First-principles data

tolbachite (copper dichloride) [C2/m, #12]
functional: revPBE
formation energy per atom: -0.53 eV per atom
measured: formation enthalpy = -220.1 kJ/mol (298 K)

ZnMn2O4 [I41/amd]
functional: r²SCAN+U
formation energy per atom: -1.97 eV per atom
measured: formation enthalpy = -1.9796 eV/atom (hetaerolite, 298.15 K)

rhombohedral cesium trichlorogermanate [R3m, #160]
functional: HSE06+D3
lattice parameter a: 7.573 Å
c-axis lattice parameter: 9.308 Å

Zr2InC MAX phase [P63/mmc]
functional: PBE+D3
formation energy per atom: -0.76 eV per atom

tetragonal lithium yttrium tetrafluoride, geometry: r2SCAN
functional: G0W0 from HSE06
calculated smallest direct band-gap energy E$_{g}$,dir: 13.11 eV
measured: band gap = 10.3 eV (scheelite, single crystal)

tetragonal TlSe [I4/mcm]
functional: MACE-MPA-0 (a learned potential that was trained on PBE), at its own relaxed structure and not DFT's
formation energy per atom: -0.29 eV per atom
measured: formation enthalpy = -14.65 kcal/mol (298 K)

BiTeI (bismuth tellurium iodide) [P3m1, #156]
functional: HSEsol
NAC-corrected ω$_{max}$ at Γ: 159 cm-1

Hg7InS6Cl5 [P-1]
functional: LDA
lattice parameter a: 7.243 Å
length of lattice vector b: 10.139 Å
c-axis lattice parameter: 13.481 Å
interaxial angle alpha: 108.25 degrees
crystallographic angle β: 104.08 degrees
unit cell angle ∠(a, b): 94.27 degrees

UO [Fm-3m]
functional: rVV10
volume: 15.0 Å³/atom
measured: volume = 14.89 Å³/atom (diffraction)

PbFeO(BO$_{3}$) [Pnma, #62]
functional: PBE0
remark: in its own antiferromagnetic order
net magnetization: 0.00 Bohr magnetons per atom

hexagonal iron monogermanide [P6/mmm, #191]
functional: r2SCAN
spin magnetic moment of Fe: 2.37 μB
measured: ordered moment = 1.67 μB (hexagonal, for Fe, 4.2 K)

NdB$_{6}$ (neodymium hexaboride) [Pm$\bar{3}$m, #221]
functional: revPBE+D3
formation energy per atom: -0.49 eV per atom
measured: formation enthalpy = -327 kJ/mol (at 298 K)

A15 V$_{3}$Ge [Pm$\bar{3}$n, #223]
functional: revTPSS
bulk modulus B$_{0}$: 203 GPa
measured: bulk modulus = 169.2 GPa (298 K, adiabatic)

Tl2SnS3 [C2/m], on the r2SCAN+rVV10 structure
functional: an optimally tuned hybrid with spin-orbit coupling
calculated bandgap energy: 1.38 eV
measured: band gap = 1.44 eV (indirect)

KBaB5O9 [P21/c], on the r2SCAN structure
functional: G0W0 from PBE
calculated smallest direct band-gap energy E$_{g}$,dir: 8.02 eV

tetragonal Mn2Sb [P4/nmm]
functional: revPBE
formation energy per atom: 0.01 eV per atom
measured: formation enthalpy = -7.8 kcal/mol (298 K)